First-principles data

With PBEsol on r2SCAN geometries, we obtain for the recoil ejection of SiF3 from the surface of H/Si(100)-(2×1) (1 H per dimer atom) + HF (2.5 nm⁻²) (kick along the outward normal to the group SiF3 as a whole, which has 1 Si-Si bond to the surface and whose Si lies 0.93 Å below the highest atom, 1.18 nm² cell at 0 K) (remark: the same calculation in r2SCAN missed its lab check on differences between elements' cohesive energies) a frozen-atom removal energy (to take neutral SiF3 far away with every atom frozen) of 2.94 eV.

With HSE06 on r2SCAN geometries, we obtain for an In atom (bonded to 6 O; 3.60 Å from the defect) at an O vacancy holding two H (charge +2; as one H on metal and a hydroxyl; the missing O was bonded to 2 Ga and 1 Zn; nearest metals Ga at 1.8 Å, Ga at 1.9 Å, Zn at 2.5 Å, Zn at 3.9 Å and Ga at 3.9 Å) in amorphous form of InGaZnO4 (remark: such values missed their lab check, which had only other elements; a learned potential made the glass) a quadrupole coupling C_Q of ¹¹⁵In of -130 MHz.

With r2SCAN+rVV10, we obtain for MoOCl4 on p(2×2)-O/Ru(0001), 0.25 ML O in hcp hollows (coverage 0.99 per nm², reacted: split into MoOCl3 (on O and Ru) and Cl (on Ru), 1 Mo-Cl bond opened) (remark: not checked against measurements; other products may be lower) a reactive adsorption energy from the gas (negative if exothermic) of -4.28 eV.

Calculations on the reaction C2H3O2* + H2 → AcOH + H* at a full inhibitor layer of acetic acid (bound by AcOH + OH* → C2H3O2* + H2O; 3.9 per nm²) on amorphous Ta2O5 surface with an OH density of 4.7 nm⁻² (1.27 nm² cell) with r2SCAN+rVV10 (remark: one patch of a glass that a learned potential made; the reference surface relaxed to a lower form; the slab has a lower form) yield a H-O distance at the transition state (a bond that the reaction forms) of 1.16 Å, a H-Ta distance at the transition state (a bond that the reaction forms) of 1.96 Å, a H-H distance at the transition state (a bond that the reaction breaks) of 1.08 Å, a C-Ta distance at the transition state (a bond that the reaction breaks) of 3.08 Å, a O-Ta distance at the transition state (a bond that the reaction breaks, shorter of two) of 2.10 Å and a O-Ta distance at the transition state (a bond that the reaction breaks, longer of two) of 3.36 Å.

Calculations on Pd single atom on pristine 1T-phase TiS2 monolayer, free-standing (where it lands) with r2SCAN+rVV10 (remark: this method missed its lab check) yield a distance from the sheet's mid-plane of 2.07 Å.

With HSE06 on r2SCAN geometries, we obtain for an O atom (bonded to 1 In, 2 Ga and 1 Zn at 1.93 to 2.35 Å) in amorphous In-Ga-Zn-O (In:Ga:Zn = 1:4:1) (defect-free, quenched sample 2) (remark: such values missed their lab check; a learned potential made the glass) a quadrupole coupling C_Q of ¹⁷O of -2.12 MHz.

With harmonic transition-state theory on rev-vdW-DF2, we obtain for the elementary step CH2CHCHC* + * → CHCHCHC* + H* on Rh(111) (remark: this method missed its lab check on barriers) a log10 of the forward rate constant in s⁻¹ (200 °C) of 7.8, a log10 of the forward rate constant in s⁻¹ (300 °C) of 8.7, a log10 of the forward rate constant in s⁻¹ (400 °C) of 9.3 and a log10 of the backward rate constant in s⁻¹ (300 °C, per site at unit coverages) of 7.2.

Calculations on Cr on In's site in bixbyite In2O3 (space group Ia-3) (on the In site with 6 O neighbours at a mean 2.18 Å, net spin 2 μB at charge +1 and 3 μB at charge 0, in a metastable form at charge +1) with r2SCAN (remark: such values missed their lab check) yield an effective phonon energy (charge +1, along the +1/0 configuration coordinate) of 49 meV, a relaxation energy (charge 0, from the geometry of charge +1) of 0.78 eV, a Huang Rhys factor (charge 0, from the geometry of charge +1) of 15 and an effective phonon energy (charge 0, along the +1/0 configuration coordinate) of 48 meV.

With r2SCAN, we obtain for an O atom (bonded to 2 In, 1 Ga and 1 Zn; 2.76 Å from the defect) at an O vacancy holding one H (charge +1; as H on metal; the missing O was bonded to 3 In; nearest metals In at 2.1 Å, In at 2.1 Å, In at 2.6 Å, In at 3.3 Å and Zn at 3.5 Å) in amorphous In-Ga-Zn-O (In:Ga:Zn = 2:1:2) (remark: not checked against measurements; a learned potential made the glass; without the cell's charged background, about 0.2 eV higher per unit of positive charge; with the core hole its sign may differ) an initial-state O 1s binding-energy shift (relative to its element's mean in the defect-free film) of 0.53 eV and an initial-state O 1s binding-energy shift (relative to the same atom without the defect) of 0.15 eV.

With a mean-field microkinetic model on rev-vdW-DF2 (worse than guessing on published processes), we obtain for thermal ALD Ir on Ir(111) (precursor Ir(EtCp)(CO)2, reactant gas N2H4) (doses: 10 Pa for 2 s then 100 Pa for 10 s, with 5 s purges) (remark: this model missed its lab check; the precursor already loosens a ligand as it lands; the model has no sink for the precursor's carbon, so any that stays limits growth; self-limited growth, with solid C favoured) a net Ir growth per cycle (200 °C) of 0.30 atoms/nm² and a net Ir growth per cycle (300 °C) of 6.7 atoms/nm².

With RPBE//r2SCAN+rVV10, we obtain for the reaction Al* + F* + CH3COOH(g) → Al(CH3COO)* + HF(g) at a top Al atom (originally bonded to 3 O and 3 F) on fluorinated α-Al2O3(0001), with 15.3 F per nm² (1.37 nm² cell) (remark: not checked against measurements) a reaction energy of the ligand's uptake of 1.18 eV.

With ωB97M-V/SMD//B3LYP-D4, we obtain for splitting of Si(CH3)(OH)2–OSiH3 (a cluster mimicking low-k organosilica) at the Si–O bond by H2F3⁻ under aqueous conditions (3 further explicit waters, etchant at 1 mol/L, associative path) (remark: this method missed its lab check) an electronic energy of the reactant complex relative to the separated reactants of -55.4 kJ/mol, an electronic energy of the first transition state relative to the separated reactants (Si-F forms and H transfer) of -15.8 kJ/mol, an electronic energy of the first intermediate relative to the separated reactants (adduct) of -43.0 kJ/mol, an electronic energy of the second transition state relative to the separated reactants (H transfer) of -20.0 kJ/mol, an electronic energy of the second intermediate relative to the separated reactants (adduct) of -25.1 kJ/mol and an electronic energy of the third transition state relative to the separated reactants (Si-O breaks and 2 H transfers) of -16.6 kJ/mol.

Calculations on the reaction Hf(OiPr)4 → C12H27HfO4* + H* (by C-H scission; Hf(OiPr)4 = tetraisopropoxohafnium) at a full inhibitor layer of butanethiol (bound by BuSH → C4H9* + S* + ½ H2; 2.7 per nm²), less one molecule per cell, on bare W(110) (1.48 nm² cell, gas at 10 Pa) with transition-state theory on r2SCAN+rVV10 (remark: not checked against measurements; a higher saddle may lie on the way; an unconfirmed saddle; the inhibitors move aside, over an unknown barrier; with estimated vibrations) yield a Arrhenius activation energy of the reaction from the adsorbed state (250 °C) of 1.12 eV, a log10 of the prefactor of the reaction from the adsorbed state in s⁻¹ (250 °C) of 12.4, a log10 of the rate constant of the reaction from the adsorbed state in s⁻¹ (250 °C) of 1.6 and a log10 of the reaction probability per collision (250 °C) of -0.3.

With HSE06 on r2SCAN geometries, we obtain for a Zn atom (bonded to 4 O; 3.57 Å from the defect) at an O vacancy holding one H (charge -1; as H on metal; the missing O was bonded to 1 In and 3 Zn; nearest metals Zn at 1.5 Å, Zn at 1.8 Å, In at 2.0 Å, Zn at 2.5 Å and Zn at 3.1 Å) in amorphous oxide of In and Zn in the atomic ratio 1:3 (remark: such values missed their lab check; a learned potential made the glass; it may ionize in a larger cell; metals trap two of the electrons, and in HSE06 such forms are almost never as stable as charge +1) a quadrupole coupling C_Q of ⁶⁷Zn of 15.7 MHz.

With PBEsol + Boltzmann transport with a constant mean free path, we obtain for Hg1 P1 Pt5 (space group P4/mmm) (r2SCAN structure) (remark: the same calculation in r2SCAN missed its lab check) an apparent carrier density from the size of the mean Hall coefficient at 295 K of 1.55 ×10²² cm⁻³ and a Hall mobility at 295 K per nm of mean free path of 2.66 cm²/(V s).

Calculations on an O atom (bonded to 2 Ga and 2 Zn; to 1 Ga and 2 Zn without the defect; 2.44 Å from the defect) at interstitial H (charge -1; as H on metal; nearest metals Ga at 1.6 Å, Zn at 1.8 Å, Zn at 2.8 Å, Ga at 2.9 Å and Ga at 2.9 Å) in amorphous Ga-Zn oxide (Ga:Zn = 1:2) with LAK on r2SCAN geometries (remark: such values missed their lab check; a learned potential made the glass; usually not the lowest form at this charge) yield a quadrupole coupling C_Q of ¹⁷O of 3.15 MHz.

Calculations on an adlayer of NH on N-terminated ε-TaN(10-11) (1.12 nm² cell) with rev-vdW-DF2 yield a work function (0.9 per nm²) of 4.10 eV, a mean Bader charge per adsorbate (0.9 per nm²) of -1.07 e, a work function (3.6 per nm²) of 3.67 eV, a mean Bader charge per adsorbate (3.6 per nm²) of -1.06 e, a work function (4.5 per nm²) of 3.85 eV and a mean Bader charge per adsorbate (4.5 per nm²) of -1.02 e.

Calculations on an O atom (bonded to 2 Ga and 1 Zn; 2.50 Å from the defect) at an O vacancy holding two H (charge 0; as two H on metals; the missing O was bonded to 2 Ga and 1 Zn; nearest metals Ga at 1.9 Å, Ga at 2.0 Å, Zn at 2.2 Å, Ga at 3.1 Å and Ga at 3.2 Å) in amorphous In-Ga-Zn oxide (In:Ga:Zn = 1:3:2) with HSE06 on r2SCAN geometries (remark: such values missed their lab check; a learned potential made the glass) yield a quadrupole coupling C_Q of ¹⁷O of -3.50 MHz.

With LAK on r2SCAN geometries, we obtain for F-doped SnO2 (P42/mnm, 2.08% of O sites substituted, 1.1×10²¹ cm⁻³) (periodic array of neutral dopants, at the undoped r2SCAN lattice, no spin-orbit coupling) (remark: not checked against measurements) a number of free electrons per dopant of 1.

Calculations on the ligand transfer F* + SiCl(CH3)3 → Cl* + SiF(CH3)3, which hands Cl to a top Zr atom (originally bonded to 6 F) on β-phase ZrF4(100) (1.54 nm² cell) with r2SCAN+rVV10 yield a length of the new Cl-Zr bond in the product of 2.32 Å.

With scalar-relativistic MP2, we obtain for the isolated neutral Ir–Ir diatomic system (lowest electronic state found, relative to the separate atoms) (remark: not checked against measurements; lacks spin-orbit coupling, which matters here; less sure, as one determinant describes the pair poorly; far from CCSD(T), as second order isn't enough) an interaction energy (2 Å apart) of -4.605 eV and an interaction energy (2.2 Å apart) of -5.663 eV.

Calculations on the unimolecular gas-phase decomposition of SiF(OH) to SiF + OH with B2GP-PLYP-D3(BJ)//ωB97X-D3(BJ) (remark: not checked against measurements) yield a bond dissociation energy at 0 K of 5.45 eV.

Calculations on the gas-phase reaction ZnMe(NEtMe) → ZnHMe + MeN=CHMe with transition-state theory on ωB97M(2)//PBE0-D3(BJ) (remark: not checked against measurements) yield a log10 of the high-pressure rate constant in s⁻¹ (200 °C) of -5.7, a log10 of the high-pressure rate constant in s⁻¹ (300 °C) of -2.4 and a log10 of the high-pressure rate constant in s⁻¹ (400 °C) of 0.0.

Calculations on Zn-on-Al substitutional defect near the amorphous Al2O3/amorphous InGaZn4O7 heterointerface (0.9 Å into the amorphous Al2O3 from interface 1, at a site bonded to 4 O) with HISS (remark: one site in one model; the same calculation in HSE06 missed its lab check) yield a transition level above valence band of amorphous InGaZn4O7 (0/-1) of 1.12 eV.

With RPBE, we obtain for S segregated at the Σ9 (221)[1-10] symmetric tilt grain boundary in fcc Ag (one solute atom per 0.76 nm²) (remark: the same calculation in r2SCAN missed its lab check) a segregation energy from a substitutional site in bulk Ag (negative if bound) (most stable site) of -0.34 eV.

With RPBE, we obtain for titanium disilicide (TiSi2) (space group Fddd) (C54 structure, axes b < a < c) a lattice constant a of 8.318 Å, a lattice constant b of 4.834 Å and a lattice constant c of 8.601 Å. Experiment gives it a = 4.8, b = 8.268, c = 8.552 Å (diffraction, on the paper's own axes).

With scalar-relativistic r2SCAN, we obtain for an isolated pair of neutral B and N atoms (lowest electronic state found) an energy of the next electron configuration found above the lowest (0.07 Å apart) of 0.81 eV, an energy of the next electron configuration found above the lowest (0.15 Å apart) of 0.13 eV and an energy of the next electron configuration found above the lowest (1.1 Å apart) of 0.38 eV.

Calculations on tetragonal (P42/nmc) ZrO2 with Ga on 3.12% of the cation sites and Ta on 3.12% of the cation sites (stress-free, one quasi-random Zr30GaTaO64 cell) with PBEsol (remark: the same calculation in r2SCAN+rVV10 missed its lab check) yield an energy relative to the polar Pca21 phase of 12.8 meV per formula unit.

Calculations on gaseous Ni(PF3)3 (name: tris(trifluorophosphine)nickel) with B2GP-PLYP-D3(BJ)//ωB97X-D3(BJ) (remark: not checked against measurements; the double hybrid and the other functionals disagree) yield a vertical ionization energy of 10.19 eV and an adiabatic ionization energy of 9.36 eV.

Calculations on the gas-phase reaction SeEt2 + H2O → SeEt(OH) + C2H6 with PBE0-D3(BJ) (remark: not checked against measurements) yield a reaction enthalpy at 298 K of 60.4 kJ/mol and a reaction entropy at 298 K and 1 bar of 12 J/(mol K).

With scalar-relativistic PBE0, we obtain for an isolated pair of neutral Ag and Cs atoms (lowest electronic state found, relative to the separate atoms) (remark: not checked against measurements) an interaction energy (1.4 Å apart) of 50.37 eV, an interaction energy (1.5 Å apart) of 33.47 eV, an interaction energy (1.6 Å apart) of 22.28 eV, an interaction energy (1.8 Å apart) of 9.761 eV, an interaction energy (2 Å apart) of 4.025 eV and an interaction energy (2.2 Å apart) of 1.303 eV.

With a collision-limit estimate on ωB97M(2)//PBE0-D3(BJ), we obtain for the gas-phase reaction SnMe3(OH) → SnMe3 + OH (remark: not checked against measurements) a log10 of an upper bound on the high-pressure rate constant in s⁻¹ (200 °C) of -27.4, a log10 of an upper bound on the high-pressure rate constant in s⁻¹ (300 °C) of -19.6 and a log10 of an upper bound on the high-pressure rate constant in s⁻¹ (400 °C) of -14.2.